Simulation summary

Compound  Space group  Functional  Result  experiment
trigonal Li₂BaMg(PO₄)₂  P-3, trigonal  DFT-HSE06  calculated band-gap energy 7.86 eV  -
orthorhombic Cs₂KOsO₆  Imm2, orthorhombic  DFT-r2SCAN  theoretical density 5.28 g/cm³; E_coh per atom 4.17 eV/atom  -
rhombohedral Ag₃AuS₂  R-3m, rhombohedral  r2SCAN+rVV10  volume per atom 24.9 Å^3/atom  Ag3AuS2 (P4132): volume = 19.13 Å³/atom (diffraction)
monoclinic KFe₂Se₂  C2/m, monoclinic  DFT-r2SCAN  volume per atom 21.4 Å^3/atom  -
Zn2GaSi2As5  C2  DFT-r2SCAN  theoretical density 4.82 g/cm³; energy relative to competing phases 13 meV atom⁻¹; E_coh per atom 3.25 eV/atom  -
SbB3O6  C2  DFT-PBE  total magnetic moment per atom 0.00 μ_B/atom  -
trigonal Li₂Pt(OH)₆ (lithium hexahydroxoplatinate(IV))  P-3, trigonal  r2SCAN+rVV10  theoretical density 4.70 g/cm³; energy relative to competing phases 90 meV atom⁻¹; E_coh per atom 3.88 eV/atom  -
hexagonal CsCuTe  P6₃/mmc, hexagonal  DFT-HSE06  calculated minimum direct band gap 1.53 eV; theoretical density 5.24 g/cm³  -
cubic EuRhH₃  Pm-3m, cubic  DFT-r2SCAN  total magnetic moment per atom 1.40 μ_B/atom  -
tetragonal LaPtAl  I4₁md, tetragonal  DFT-r2SCAN  volume per atom 23.8 Å^3/atom  -
orthorhombic CuBrCl  Cmc2₁, orthorhombic  r2SCAN+D4  total magnetic moment per atom 0.00 μ_B/atom  -
NaEu2ReH6  Fm-3m  DFT-r2SCAN  volume per atom 11.7 Å^3/atom  -